| formula | space group | system | functional | V/N [Å3/atom] | experimental value |
|---|---|---|---|---|---|
| TiVGeSi3 | C2 | -1.2% uniaxial strain along [100] | SevenNet-l3i5 (machine-learned potential) | 13.7 | - |
| GaN | - | - | SCAN | 11.4 | volume 11.52 Å³/atom (diffraction) |
| orthorhombic Rb₂NiTe₂ | Immm, no. 71 | uniaxial strain ε = +1% along [010] | DFT (PBE) | 35.1 | - |
| trigonal CuBiSbCl | P3m1, no. 156 | at 0.5 GPa | PBE+D3(BJ) | 28.9 | - |
| CsCl-type MnHg | Pm-3m | +1.5% biaxial strain in the (111) plane | MACE-MPA-0 (machine-learned potential) | 18.7 | unstrained MnHg (Pm-3m): volume 18.21 Å³/atom (diffraction) |
| trigonal In₈Te₃Se₃S₂ | P3m1, no. 156 | - | PBE+D3(BJ) | 30.8 | - |
| TiNbN2 | P4/mmm | +2.4% biaxial strain in the (110) plane | DFT (r2SCAN) | 10.6 | - |
| beta-quartz SiO₂ | - | uniaxial strain ε = +2% along [0001] | DFT (r2SCAN) | 13.7 | unstrained SiO2 (P6222): volume 13.23 Å³/atom (diffraction) |
| SnGe3TeSe3 | Pm | - | DFT (LDA) | 24.0 | - |
| rhombohedral Ti₃SiO₈ | R3̄, no. 148 | - | DFT (PBEsol) | 8.9 | - |
| monoclinic HfV₃C₄ | C2/m, no. 12 | - | PET-OMat-S (machine-learned potential) | 9.9 | - |
| Tl2Ge2Cl3Br3 | P-4m2 | - | DFT (LDA) | 27.9 | - |